Task: estimate the rev-vdW-DF2 result for WMoO6 (P21/m) (-1% biaxial strain in the (001) plane).
Answer: volume per atom 12.7 Å^3/atom

Q: What does PET-OMat-S (machine-learned potential) give for La2Mn3AuSi4 (P-4m2, tetragonal) (biaxially strained by +1.5% in the (001) plane)?
A: The volume per atom is 18.1 Å^3/atom.

Q: What does LAK give for RuCoNi2Si8 (R3m, rhombohedral) (under 6 GPa)?
A: The volume per atom is 13.1 Å^3/atom.

Q: What does DFT (PBE) give for Ga4Sb3Bi (P-43m, cubic)?
A: The volume per atom is 30.8 Å^3/atom.

Q: What does PET-OMat-S (machine-learned potential) give for SrNb2O6 (P4/mmm, tetragonal) (biaxially strained by +1.5% in the (001) plane)?
A: The volume per atom is 14.6 Å^3/atom.
As measured, unstrained SrNb2O6 (P21/c) has a volume of 13.18 Å³/atom (diffraction).

Task: estimate the PET-MAD-S 1.6 (machine-learned potential) result for TeMoO6 (P4/mmm).
Answer: volume per atom 13.6 Å^3/atom

Task: estimate the DFT (PBE) result for NbWMo2 (Cmm2, orthorhombic) (+1.5% axial strain in the [100] direction).
Answer: volume per atom 16.5 Å^3/atom

Task: estimate the PET-OMAD-S (machine-learned potential) result for In3GaN3Sb (Pm, monoclinic).
Answer: volume per atom 18.8 Å^3/atom

Q: What does revTPSS give for Ga2Sn (P6_3/mmc, hexagonal)?
A: The volume per atom is 20.8 Å^3/atom.

Task: estimate the DFT (PBEsol) result for YScAl4N6 (Cm, monoclinic).
Answer: volume per atom 12.0 Å^3/atom

Task: estimate the GFN1-xTB (tight binding) result for Mo4S7Se (Cm, monoclinic) (biaxially strained by -0.8% in the (100) plane) (remark: doubtful: it relaxed to a cell whose proportions differ from the given one's by over 8%).
Answer: volume per atom 18.0 Å^3/atom

Task: estimate the MACE-MPA-0 (machine-learned potential) result for InGa2AlO6 (R3, rhombohedral) (-2% axial strain in the [0001] direction).
Answer: volume per atom 10.2 Å^3/atom